Calculations on Ba2Lu2O5 (space group C2/m) with LDA (VWN) yield a computed smallest direct gap of 3.089 eV.

With HSE06+D3(BJ), we obtain for ordered W0.5Mo0.5SSe (space group P3m1) a computed smallest direct gap of 1.836 eV. In the lab, W0.5Mo0.5SSe (alloy, P63/mmc) shows an optical gap of 1.74 eV (nanostructure, UV-Vis absorbance).

With DFT-HSE06, we obtain for PbSeTeZn (space group Cc) (on the lattice of CdZnSeTe) a computed smallest direct gap of 1.494 eV.

Calculations on CuBiW2O8 (space group P1) with DFT-HSE06 yield a computed smallest direct gap of 2.261 eV. As measured, it has a smallest direct gap of 1.95 eV (powder, optical absorption).

Calculations on tetragonal scheelite BiO4V with DSH yield a computed smallest direct gap of 4.120 eV.

With GLLB-SC, we obtain for β-GaSe (+2% uniaxial strain along [11-20]) a computed smallest direct gap of 1.628 eV. Measurements on unstrained GaSe (P63/mmc) find a smallest direct gap of 1.97 eV (powder, diffuse reflectance).

Calculations on ordered Hf0.5Ti0.5S2 (space group C2/m) with r2SCAN+D3(BJ) yield a computed smallest direct gap of 0.581 eV.

Calculations on Al2S4Te (space group C2/m) (+3% shear strain between [010] and [100]) with DSH yield a computed smallest direct gap of 3.108 eV.

With GW (G0W0 from PBEsol), we obtain for a two-dimensional structure of Bi2Ge2Se5 (+0.5% biaxial strain in its plane) a computed smallest direct gap of 0.999 eV.

Calculations on Li2PdSe2 (space group Cmc21) with HISS yield a computed smallest direct gap of 2.444 eV.

With sX-LDA, we obtain for HfSe10Sn4 (space group P-3m1) (-4.5% uniaxial strain along [1-100]) a computed smallest direct gap of 1.186 eV.

With DFT-PBEsol, we obtain for AlAs2In6P5 (space group Cm) a computed smallest direct gap of 0.554 eV.

With DFT-HSE06, we obtain for Ba9Ge4O (space group I4/m) (+1.5% uniaxial strain along [001]) a computed smallest direct gap of 0.501 eV, an energy relative to the unstrained cell of 1.021 meV/atom and a uniaxial stress, positive in tension of 0.627 GPa.

With DFT-HSE06, we obtain for Hg2TeS (space group P1) (+3.6% uniaxial strain along [100], other dimensions held) a computed smallest direct gap of 1.511 eV.

Calculations on GeO (space group P63mc) with DD-r2SCANH yield a computed smallest direct gap of 3.233 eV.

Calculations on CdHgZn2S3Se (space group Cm) with RS-DDH yield a computed smallest direct gap of 1.867 eV.

With GAM, we obtain for B3 BeTe (+2.4% uniaxial strain along [110], other dimensions held) a computed smallest direct gap of 2.973 eV. Experiment gives unstrained BeTe (zinc blende, F-43m) a smallest direct gap of 4.1 eV (300 K, optical reflection).

With DFT (LDA), we obtain for NiPt2Si3Ti3 (space group P3m1) a computed smallest direct gap of 1.265 eV.

Calculations on cubic HfO3Sr (space group Pm-3m) (started as Pmmm) with GW (G0W0 from PBE) yield a computed smallest direct gap of 5.867 eV. Measurements on HfO3Sr (Pnma) find a band gap of 6.1 eV (film, spectroscopic ellipsometry).

Calculations on C7H5As (space group Pc) with evGW0@r2SCAN yield a computed smallest direct gap of 5.319 eV.

With DFT-HSE06, we obtain for ScAl3N4 (space group R3m) a computed smallest direct gap of 4.462 eV.

Calculations on GeSeTe (space group P1) with B1WC yield a computed smallest direct gap of 0.880 eV.

Calculations on BeZn3Cd6S2Te8 (space group P1) with DFT-HSE06 yield a computed smallest direct gap of 1.603 eV.

Calculations on Be5Hg3S7Se (space group P3m1) (+2.4% biaxial strain in the (10-10) plane) with CAM-B3LYP yield a computed smallest direct gap of 3.793 eV.

Calculations on cubic HfO2 (space group Fm-3m) with HSE06@PBE yield a computed smallest direct gap of 5.600 eV. In experiments on HfO2 (monoclinic, P21/c), the smallest direct gap is 5.61 eV (powder, 300 K, diffuse reflectance).

With HSE12s, we obtain for Ba6O15Pt5 (space group R32) (remark: doubtful: a missing or small moment may come from starting with too little spin, or none) a computed smallest direct gap of 1.443 eV.

With HSE12s, we obtain for Al5AsGaP5 (space group Pmm2) (+4.5% shear strain between [001] and [010]) a computed smallest direct gap of 1.986 eV and a hole mass (harmonic mean over directions) of 0.330 m_e.

With DFT-HSE06, we obtain for Cs2TiBr4I2 (space group Immm) a computed smallest direct gap of 2.352 eV.

Calculations on C3H3BrO2 (space group Cmc21) (at 3 GPa) with HSE06+D3 yield a computed smallest direct gap of 4.022 eV and a median energy of the optical transitions of 10.43 eV.

Calculations on PbS5SeZn5 (space group P3m1) with WC yield a computed smallest direct gap of 1.306 eV.

With LMBJ, we obtain for CdSnZn2Te4 (space group I-4) a computed smallest direct gap of 1.786 eV.

Calculations on ZrSn2S2Se4 (space group Cm) with HSE06+D3 yield a computed smallest direct gap of 1.552 eV.